* K2CuIrH6 in P-3m1, neutral iridium-site vacancy (VIr), supercell size: 60 atoms: DD-PBE0 calculated widest DOS gap near the Fermi level EF 2.071 eV, net spin magnetic moment per cell 1 μ_B, maximum site-projected spin moment 0.168 μ_B
* ordered Ga0.375Al0.625P in R3m, zinc on the gallium site (ZnGa) (site 1 of 3), 1 out of 9: HSE06 calculated widest DOS gap near the Fermi level EF 1.989 eV, calculated ε(lowest unoccupied) − ε(highest occupied) 0.000 eV
* Na3PoF in Pm-3m: HSE06 calculated widest DOS gap near the Fermi level EF 2.185 eV, calculated ε(lowest unoccupied) − ε(highest occupied) 2.185 eV
* GeSi5 in P-6m2: WC calculated widest DOS gap near the Fermi level EF 0.284 eV, calculated ε(lowest unoccupied) − ε(highest occupied) 0.284 eV
* ordered Hg0.4Zn0.6Se in Cm, neutral mercury on the selenium site (HgSe) (site 2 of 3), supercell size: 30 atoms: HSE06 calculated widest DOS gap near the Fermi level EF 1.025 eV, calculated ε(lowest unoccupied) − ε(highest occupied) 1.025 eV
* WO3 in P-421m, neutral lithium at an interstitial site (Li_i), supercell size: 32 atoms: PBEsol calculated widest DOS gap near the Fermi level EF 0.721 eV, calculated ε(lowest unoccupied) − ε(highest occupied) 0.000 eV [experiment: undoped WO3 (P21/c): band gap = 2.6 eV]
* Cd2ZnTe3 in P1, selenium on the tellurium site (SeTe) (site 6 of 6), 1 out of 12: HSE06 calculated widest DOS gap near the Fermi level EF 1.532 eV, calculated ε(lowest unoccupied) − ε(highest occupied) 1.532 eV
* zincblende BeS: PBEsol+D3 calculated widest DOS gap near the Fermi level EF 2.945 eV, calculated ε(lowest unoccupied) − ε(highest occupied) 2.945 eV [experiment: band gap = 5.5 eV]
* Mg3BN3 in P4/mmm, silicon on the boron site (SiB), 1 out of 8: HSE12s calculated widest DOS gap near the Fermi level EF 0.720 eV, calculated ε(lowest unoccupied) − ε(highest occupied) 0.000 eV, net spin magnetic moment per cell 1 μ_B, maximum site-projected spin moment 0.112 μ_B
* La2MoO6 in I41/acd, selenium on the oxygen site (SeO) (4-fold site), 1 out of 24: PBEsol calculated widest DOS gap near the Fermi level EF 1.539 eV, calculated ε(lowest unoccupied) − ε(highest occupied) 1.539 eV [experiment: La2MoO6 (I41/acd): optical gap = 3.65 eV (at an unstated temperature, by reflection spectroscopy, on a powder)]
* Ga6AlN7 in R3m: PBEsol calculated widest DOS gap near the Fermi level EF 1.899 eV, calculated ε(lowest unoccupied) − ε(highest occupied) 1.899 eV
* ordered CdS0.25Se0.75 in Pm, neutral selenium on the sulfur site (SeS) (site 1 of 2), supercell size: 32 atoms: HSE12 calculated widest DOS gap near the Fermi level EF 1.919 eV, calculated ε(lowest unoccupied) − ε(highest occupied) 1.919 eV
* ScIn2Ga3N6 in P3m1, carbon on the nitrogen site (CN) (next to 3 Ga and 1 Sc), 1 out of 24: r2SCAN calculated widest DOS gap near the Fermi level EF 0.509 eV, calculated ε(lowest unoccupied) − ε(highest occupied) 0.509 eV
* ordered ZnS0.75Te0.25 in Amm2: PBE0-1/3 calculated widest DOS gap near the Fermi level EF 2.860 eV, calculated ε(lowest unoccupied) − ε(highest occupied) 2.860 eV
* ordered ZnSe0.125Te0.875 in Cm, neutral tellurium-site vacancy (VTe) (site 4 of 5), supercell size: 32 atoms: GW (G0W0@r2SCAN) calculated widest DOS gap near the Fermi level EF 1.896 eV, calculated ε(lowest unoccupied) − ε(highest occupied) 1.896 eV
* MgZn6O7 in R3, neutral zinc-site vacancy (VZn) (site 1 of 2), supercell size: 28 atoms: HSE06 (remark: doubtful: the run may have ended in a false, metastable or unconverged electronic or spin state) calculated widest DOS gap near the Fermi level EF 2.280 eV, calculated ε(lowest unoccupied) − ε(highest occupied) 0.000 eV, maximum site-projected spin moment 0.515 μ_B
* K2MgGeS4 in C2, indium on the germanium site (InGe), 1 out of 4: DD-r2SCANH calculated widest DOS gap near the Fermi level EF 3.687 eV, calculated ε(lowest unoccupied) − ε(highest occupied) 0.898 eV, net spin magnetic moment per cell 1 μ_B, maximum site-projected spin moment 0.172 μ_B
* KLa2TaO6 in C2/m, fluorine on the oxygen site (FO) (site 1 of 4), 1 out of 24: r2SCAN0 calculated widest DOS gap near the Fermi level EF 4.214 eV, calculated ε(lowest unoccupied) − ε(highest occupied) 1.981 eV, net spin magnetic moment per cell 1 μ_B, maximum site-projected spin moment 0.050 μ_B
* thortveitite-type Sc2Ge2O7, lead on the scandium site (PbSc), 1 out of 6: HSE06 calculated widest DOS gap near the Fermi level EF 3.468 eV, calculated ε(lowest unoccupied) − ε(highest occupied) 1.060 eV, net spin magnetic moment per cell 1 μ_B, maximum site-projected spin moment 0.218 μ_B
* CoCl3 in C2/m: HSE06 calculated widest DOS gap near the Fermi level EF 3.290 eV, calculated ε(lowest unoccupied) − ε(highest occupied) 3.290 eV
* thortveitite-type Sc2Si2O7: RS-DDH calculated widest DOS gap near the Fermi level EF 7.638 eV, calculated ε(lowest unoccupied) − ε(highest occupied) 7.638 eV
* Ge2Bi2S2Te3 in R3m: vdW-DF2 calculated widest DOS gap near the Fermi level EF 0.548 eV, calculated ε(lowest unoccupied) − ε(highest occupied) 0.548 eV
* BaAl in R-3m: PBEsol0 (remark: doubtful) calculated widest DOS gap near the Fermi level EF 0.910 eV, calculated ε(lowest unoccupied) − ε(highest occupied) 0.910 eV
* GeSH2 in Cm: HSE06 calculated widest DOS gap near the Fermi level EF 3.083 eV, calculated ε(lowest unoccupied) − ε(highest occupied) 3.083 eV